Mg2Ca6O (Fm-3m, #225); r2SCAN; unit-cell edge length a 10.24 Å
Fe8N (I4/mmm, #139); PBEsol; unit-cell edge length a 5.573 Å; lattice constant c 6.152 Å; D_calc 8.007 g/cm^3; mean distance to the closest neighbouring atom 2.012 Å; mean nearest-neighbor distance dNN(Fe) 2.037 Å; vs experiment: a = 5.72, c = 6.29 Å, density 7.41 g/cm³ (α'')
Al2In2As3Sb (P3m1, #156), tellurium dopant on an antimony site, 1 in 4; r2SCAN; unit-cell edge length a 4.263 Å; lattice constant c 13.98 Å; mean dopant-site bond length (CN = 4) 2.800 Å; atomic volume change ΔΩ/Ω0 0.966 %
AlHg2CuS4 (I-4, #82), bismuth dopant on a mercury site (site 2 of 2), 1 in 10; r2SCAN; unit-cell edge length a 5.737 Å; lattice constant c 10.76 Å; mean dopant-site bond length (CN = 4) 2.772 Å; atomic volume change ΔΩ/Ω0 1.458 %
Sn2TiZrS8 (P2/m, #10), antimony dopant on a sulfur site (next to 2 Sn and 1 Zr), 1 in 16; r2SCAN+D3(BJ); unit-cell edge length a 6.538 Å; lattice parameter b 3.606 Å; lattice constant c 11.89 Å; mean dopant-site bond length (CN = 3) 2.640 Å; atomic volume change ΔΩ/Ω0 5.095 %
Cr2ScTe4 (C2/m, #12); PBEsol; unit-cell edge length a 14.49 Å; lattice parameter b 3.941 Å; lattice constant c 6.976 Å; D_calc 6.268 g/cm^3; mean distance to the closest neighbouring atom 2.732 Å; conventional-cell β 118.7 °
BaO (P63/mmc, #194); HSE06; unit-cell edge length a 4.522 Å; lattice constant c 5.572 Å; D_calc 5.160 g/cm^3; mean distance to the closest neighbouring atom 2.611 Å; smallest interatomic separation 2.611 Å; vs experiment: BaO (Fm-3m): density 5.992 g/cm³
CdZnPd2Pt2Sc2 (P-4m2, #115); r2SCAN; unit-cell edge length a 4.207 Å; lattice constant c 7.417 Å; D_calc 11.01 g/cm^3; mean distance to the closest neighbouring atom 2.777 Å; mean bond length at the Pt site for 12-fold coordination 2.862 Å
FeLaCN (P4/nmm, #129); r2SCAN; unit-cell edge length a 3.616 Å; lattice constant c 7.458 Å
theta-CuAl2 (I4/mcm, #140); r2SCAN; unit-cell edge length a 6.014 Å; lattice constant c 4.777 Å; vs experiment: a = 6.05 Å (C16)
AsTe (Fm-3m, #225); r2SCAN; unit-cell edge length a 5.902 Å; D_calc 6.544 g/cm^3; mean distance to the closest neighbouring atom 2.951 Å; mean bond length at the Te site for 6-fold coordination 2.951 Å
ZnCaBaS3 (Cmcm, #63), cadmium dopant on a zinc site, 1 in 6; r2SCAN; unit-cell edge length a 4.103 Å; lattice parameter b 13.71 Å; lattice constant c 10.62 Å; mean dopant-site bond length (CN = 4) 2.530 Å; atomic volume change ΔΩ/Ω0 1.009 %